Simulation summary

[DFT-LDA] infinite-layer CaCuO2: lattice constant a = 3.786 Å, unit cell dimension c = 3.097 Å, D_calc = 5.074 g/cc, mean nearest-neighbour distance = 2.031 Å [observed: a = 3.853, c = 3.177 Å (powder)]
[GGA-PBEsol] LiMgAuSn (No. 216): D_calc = 8.017 g/cc, mean nearest-neighbour distance = 2.858 Å, lattice constant a = 6.600 Å, average nearest-neighbor distance at the 8-coordinate Au site = 2.858 Å [observed: a = 6.465 Å (diffraction)]
[DFT-LDA] TiSnS4 (No. 164), -0.8% biaxial strain in the (0001) plane: average volume per atom = 19.3 Å^3/atom
[vdW-DF-C09] Sr2ZrNbO6 (No. 83) (remark: doubtful: it includes the strain energy of another functional's geometry): formation energy = -3.37 eV atom⁻¹
[r²SCAN] 2H-carborundum (remark: without LO-TO splitting): highest Γ-point phonon frequency = 846 cm^-1 [observed: SiC (3C (zinc blende), F-43m): highest zone-centre phonon = 797.5 cm⁻¹ (292 K, FTIR reflectance)]
[HSE06@PBE] rutile zinc difluoride (No. 136): calculated minimum direct energy gap = 6.113 eV [observed: band gap = 7.0 eV]
[GGA-PBE] TbFe2Al10 (No. 63) (remark: 4f levels left out): calculated E_CBM − E_VBM over the mesh k-points only (may exceed the true Eg, taken as 0 if below 0.1 eV) = 0.00 eV
[PBE+U] SrNdCo4O7 (No. 5): average volume per atom = 13.9 Å^3/atom